DFT results

According to r2SCAN+rVV10, PtSrSb [I4_1md, #109] has a volume of 26.4 Å³/atom.
At the DFT (r2SCAN) level, ordered Hf0.5Zr0.125Ti0.375 [Pmm2, #25] shows a volume of 20.6 Å³/atom.
At the DFT (r2SCAN) level, Zn2PdCa2 [C2/c, #15] shows a volume of 22.0 Å³/atom.
At the r2SCAN+rVV10 level, ordered NaGaTe1.5S0.5 [C2, #5] shows a volume of 29.8 Å³/atom.
At the r2SCAN+rVV10 level, Ag2BaSiTe2S2 [C2, #5] shows a volume of 26.7 Å³/atom.
At the r2SCAN+rVV10 level, AmFrSe4 [P4/nbm, #125] shows a volume of 30.6 Å³/atom.
At the DFT (r2SCAN) level, InPt4Sr2Sb3 [P-4m2, #115] shows a volume of 23.1 Å³/atom.
At the DFT (r2SCAN) level, Ti4AuS8 [F-43m, #216] shows a volume of 19.8 Å³/atom.
At the r2SCAN+rVV10 level, ScCsGeBr6 [P312, #149] shows a volume of 38.0 Å³/atom.
At the r2SCAN+U level, RbK2PuI8 [P-1] shows a volume of 43.9 Å³/atom.
At the r2SCAN+rVV10 level, C17H14Cl2O3 [P-1] shows a volume of 9.9 Å³/atom.
According to DFT (r2SCAN), NbAs [Cmcm, #63] has a volume of 17.2 Å³/atom. In the lab, NbAs (I41md) shows a volume of 17.39 Å³/atom (diffraction).
According to DFT (r2SCAN), NbMgSrBaO6 [F-43m, #216] has a volume of 13.3 Å³/atom.
According to DFT (r2SCAN), ZnPtCa [Pnma, #62] has a volume of 19.6 Å³/atom.
At the DFT (r2SCAN) level, Zn2CuSc [F-43m, #216] shows a volume of 14.9 Å³/atom.
At the DFT (r2SCAN) level, KNbF6 [P42/mcm] shows a volume of 16.7 Å³/atom. Experiment gives KNbF6 (P-4c2) a volume of 16.85 Å³/atom (diffraction).